Computed values

At the LDA level, VNO2F6 (Cmmm) (at 2 GPa) shows a calculated direct gap Eg,dir of 3.300 eV.

At the HSE06 level, TaLaN2O (Fmmm) (+1.5% biaxial strain in the (001) plane, other dimensions held) shows a calculated direct gap Eg,dir of 1.565 eV, an orientationally averaged effective hole mass (harmonic average) of 1.888 m_0, a strain energy of 8.637 meV atom⁻¹ and a ⟨σ∥⟩ (tension positive) of 7.194 GPa. As measured, unstrained TaLaN2O (alloy, Imma) has a band gap of 2.0 eV (optical measurement).

According to CAM-B3LYP+SOC, CdPb3Zn4Se8 (P3m1) has a calculated direct gap Eg,dir of 2.723 eV.

At the PBE0 level, InAl5SbAs5 (P3m1) (at 2 GPa) shows a calculated direct gap Eg,dir of 1.954 eV and a median optical transition energy of 5.566 eV.

At the PBEsol0 level, Ga4TeSe3 (Cm) (+0.8% uniaxial strain along [010]) shows a calculated direct gap Eg,dir of 2.028 eV.

At the r2SCAN level, SnMg3Se2Te2 (R3m) shows a calculated direct gap Eg,dir of 1.640 eV.

At the r2SCAN level, aluminium arsenate (Cmcm) shows a calculated direct gap Eg,dir of 3.692 eV.

At the HSE06 level, Ag2CdSiSe3Te (Cm) (at 1 GPa) shows a calculated direct gap Eg,dir of 1.319 eV and an orientationally averaged effective hole mass (harmonic average) of 0.800 m_0.

At the r2SCAN level, InGeP (P3m1) (+0.75% biaxial strain in the (0001) plane) shows a calculated direct gap Eg,dir of 0.226 eV.

According to evGW0@r²SCAN, HfGeO4 (I-4m2) has a calculated direct gap Eg,dir of 5.999 eV.

At the PBEsol level, Ba2LaTaO6 (C2/m) shows a calculated direct gap Eg,dir of 3.719 eV.

At the PBE0@PBE level, TlBa2PCl2 (P-6m2) (-2.25% uniaxial strain along [1-100], other dimensions held) shows a calculated direct gap Eg,dir of 2.025 eV.

According to HSE06, In4PAs2Sb (I-4) has a calculated direct gap Eg,dir of 0.454 eV and a median optical transition energy of 3.785 eV.

At the DD-r²SCANH level, PbMgCd4Se4Te2 (Pmm2) (at 3 GPa) shows a calculated direct gap Eg,dir of 2.308 eV.

At the M06-2X level, C5H10N2O6 (P21) (at 4 GPa) shows a calculated direct gap Eg,dir of 9.683 eV.

At the HSE06 level, HfLaNO2 (Pmma) shows a calculated direct gap Eg,dir of 2.280 eV. Measurements on HfLaNO2 (Pnma) find a band gap of 3.35 eV.